We ran r2SCAN+rVV10 on selenium incorporated on the antimony sublattice in LiCs2Sb (#63) (1 of 8 replaced) and found that its calculated maximum gap around the Fermi energy is 1.137 eV and its calculated energy gap between occupied and unoccupied states is 0.000 eV.
We ran GGA-PBEsol on beryllium incorporated on the zinc sublattice in kesterite ZnCu2GeS4 (1 of 4 replaced) and found that its calculated maximum gap around the Fermi energy is 0.754 eV and its calculated energy gap between occupied and unoccupied states is 0.754 eV. When undoped ZnCu2GeS4 (I-4) is measured, the band gap is 2.11 eV (10 K, optical transmission).
When Pt substituting for Cu in delafossite ScCuO2 (R-3m) (1 in 7) is calculated with HSE06 hybrid DFT (remark: doubtful: a missing or small moment may come from starting with too little spin, or none), the calculated maximum gap around the Fermi energy is 2.678 eV and the calculated energy gap between occupied and unoccupied states is 0.000 eV. Experiment gives undoped ScCuO2 (3-layer polytype, R-3m) an optical gap of 3.88 eV (powder, UV-vis absorption spectra).
When Sr5As3H (#193) is calculated with GW (G0W0 from r2SCAN), the calculated maximum gap around the Fermi energy is 1.546 eV and the calculated energy gap between occupied and unoccupied states is 1.546 eV.
When rutile (TiO2) is calculated with r2SCAN50, the calculated maximum gap around the Fermi energy is 6.989 eV and the calculated energy gap between occupied and unoccupied states is 6.989 eV. When it is measured, the band gap is 3.0 eV (rutile, bulk).
When a neutral Zn vacancy (site 4 of 5) in Be2Zn5S4Se3 (R3m) (56-atom cell) is calculated with HSE06 hybrid DFT, the calculated maximum gap around the Fermi energy is 2.795 eV and the calculated energy gap between occupied and unoccupied states is 0.000 eV.
When a neutral native zirconium interstitial in TiZrBa2O6 (#99) (periodic cell with 30 atoms) is calculated with HSE06 hybrid DFT, the calculated maximum gap around the Fermi energy is 2.611 eV, the calculated energy gap between occupied and unoccupied states is 0.578 eV, the total magnetization of the cell is 2 Bohr magnetons and the highest spin magnetic moment among all atomic sites is 0.704 Bohr magnetons. Experimentally, undoped TiZrBa2O6 (alloy, Pm-3m) has a band gap of 3.3 eV (diffuse reflectance).
We ran DD-r2SCANH on neutral tellurium on the selenium site (site 2 of 2) in Cd4Se3Te (#115) (periodic cell with 32 atoms) and found that its calculated maximum gap around the Fermi energy is 1.676 eV and its calculated energy gap between occupied and unoccupied states is 1.676 eV.
We ran HSE06 hybrid DFT on Sn5Ni5Ta4 (#82) and found that its calculated maximum gap around the Fermi energy is 0.606 eV and its calculated energy gap between occupied and unoccupied states is 0.606 eV.
When the neutral oxygen vacancy (site 2 of 3) in ScBaAsO5 (#15) (periodic cell with 32 atoms) is calculated with HISS, the calculated maximum gap around the Fermi energy is 5.513 eV and the calculated energy gap between occupied and unoccupied states is 5.513 eV.
We ran WC on manganese incorporated on the sodium sublattice in double perovskite InNaRb2F6 (1 of 4 replaced) (remark: doubtful: the moment doesn't fit the electron count, so bands are partly filled on this k-mesh) and found that its calculated maximum gap around the Fermi energy is 2.200 eV and its calculated energy gap between occupied and unoccupied states is 0.000 eV.
When nitrogen incorporated on the oxygen sublattice (site 2 of 4) in TiCaGe2O7 (#5) (1 of 21 replaced) is calculated with HSE06 hybrid DFT, the calculated maximum gap around the Fermi energy is 3.265 eV, the calculated energy gap between occupied and unoccupied states is 3.265 eV, the total magnetization of the cell is 1 Bohr magnetons and the highest spin magnetic moment among all atomic sites is 0.662 Bohr magnetons.
We ran HSE06 hybrid DFT on a neutral Na vacancy in NaBe4As3 (R-3m) (32-atom cell) (remark: doubtful: the k-mesh, or the interpolation on it, may be too coarse) and found that its calculated maximum gap around the Fermi energy is 0.971 eV.
We ran PBE0 on BaSrGa4O8 (P-31m) and found that its calculated maximum gap around the Fermi energy is 5.316 eV and its calculated energy gap between occupied and unoccupied states is 5.316 eV.
We ran r2SCANh on a neutral Zn-on-Be antisite (site 1 of 2) in Be2HgZnS4 (Cm) (32-atom cell) and found that its calculated maximum gap around the Fermi energy is 2.797 eV and its calculated energy gap between occupied and unoccupied states is 2.797 eV.
We ran r2SCANh on copper incorporated on the tungsten sublattice in WZnO4 (#13) (1 of 4 replaced) and found that its calculated maximum gap around the Fermi energy is 1.774 eV, its calculated energy gap between occupied and unoccupied states is 1.063 eV, its total magnetization of the cell is 3 Bohr magnetons and its highest spin magnetic moment among all atomic sites is 0.971 Bohr magnetons.
When a neutral native tellurium interstitial in ZnHg2CdTe4 (#1) (periodic cell with 32 atoms) is calculated with HSE06 hybrid DFT, the calculated maximum gap around the Fermi energy is 0.730 eV and the calculated energy gap between occupied and unoccupied states is 0.730 eV.
When Ga6InSb7 (#8) is calculated with HSE06 hybrid DFT, the calculated maximum gap around the Fermi energy is 0.444 eV and the calculated energy gap between occupied and unoccupied states is 0.444 eV.
We ran HSE06 hybrid DFT on scandium incorporated on the zinc sublattice in LiNbO3-type SnZnO3 (#161) (1 of 8 replaced) and found that its calculated maximum gap around the Fermi energy is 2.835 eV and its calculated energy gap between occupied and unoccupied states is 0.000 eV. Measurements on undoped SnZnO3 (R3c) find a band gap of 3.4 eV.
When cadmium incorporated on the indium sublattice (site 1 of 3) in Al3GaIn3N7 (#8) (1 of 6 replaced) is calculated with HSE06 hybrid DFT, the calculated maximum gap around the Fermi energy is 1.081 eV and the calculated energy gap between occupied and unoccupied states is 0.000 eV.
When the neutral lead vacancy (site 1 of 2) in CdPb2SSe2 (#44) (periodic cell with 30 atoms) is calculated with HSE06 hybrid DFT, the calculated maximum gap around the Fermi energy is 1.239 eV and the calculated energy gap between occupied and unoccupied states is 0.000 eV.
When δ-GaSe is calculated with DD-r2SCANH, the calculated maximum gap around the Fermi energy is 2.199 eV and the calculated energy gap between occupied and unoccupied states is 2.199 eV. As measured, GaSe (P63mc) has a band gap of 2.3 eV (film, 3 layers, 77 K, scanning tunnelling spectroscopy).
We ran HSE06 hybrid DFT on phosphorus incorporated on the sulfur sublattice (site 2 of 6) in HgCd2S3 (#8) (1 of 18 replaced) and found that its calculated maximum gap around the Fermi energy is 1.337 eV and its calculated energy gap between occupied and unoccupied states is 0.000 eV.
We ran HISS on tellurium incorporated on the chlorine sublattice in PdSe6Cl2 (#14) (12.5% Te doping) (remark: doubtful) and found that its calculated maximum gap around the Fermi energy is 1.092 eV.